MACE-MPA-0 (machine-learned potential) predicts that tetragonal KYTi2O6 (P4/mmm) has a bulk modulus of 182 GPa.
SevenNet-l3i5 (machine-learned potential) predicts that Li2NbBiO6 (R3) has a bulk modulus of 68 GPa.
DFT-PBE predicts that tetragonal VNbC2 (P4/mmm) (same cell size and shape as TaNbC2) has a bulk modulus of 198 GPa.
DFT-PBEsol predicts that cubic NdB6 (Pm-3m) has a bulk modulus of 168 GPa. Experiment gives NdB6 (Pm-3m) a bulk modulus of 205 GPa (single crystal, 200 K, ultrasonic).
MACE-MPA-0 (machine-learned potential) gives monoclinic Sc5InN6 (P2/m) a bulk modulus of 188 GPa.
DFT (LDA) predicts that InGaPSb (Pmm2) has a bulk modulus of 62 GPa.
DFT-PBEsol predicts that cubic LiRhZn2 (Fm-3m) has a bulk modulus of 119 GPa.
DFT-PBEsol gives ZrO2 (P42/nmc) a bulk modulus of 191 GPa. In experiments on ZrO2 (P21/c), the bulk modulus is 187 GPa (single crystal, average of single-crystal elastic constants from Brillouin scattering).
DFT (r2SCAN) predicts that cubic LiReO4 (Fd-3m) has a bulk modulus of 41 GPa.
MACE-MPA-0 (machine-learned potential) gives orthorhombic VGeSi (Fdd2) a bulk modulus of 170 GPa.
DFT-PBEsol gives monoclinic PdNiGeSi (Pm) a bulk modulus of 162 GPa.
DFT (r2SCAN) predicts that cubic GeTiO3 (Pm-3m) has a bulk modulus of 200 GPa.
MACE-MPA-0 (machine-learned potential) gives orthorhombic HfMoB4 (Pmmm) a bulk modulus of 256 GPa.
DFT-PBEsol gives zinc-blende InN (pressurized to 3 GPa) a bulk modulus of 139 GPa. Experiment gives InN (wurtzite, P63mc) at ambient pressure a bulk modulus of 125 GPa (X-ray diffraction).
PET-OMat-S (machine-learned potential) gives hexagonal VRuSi (P-62m) a bulk modulus of 205 GPa.
PBE+D3(BJ) gives trigonal Al3PAs2 (P3m1) a bulk modulus of 78 GPa.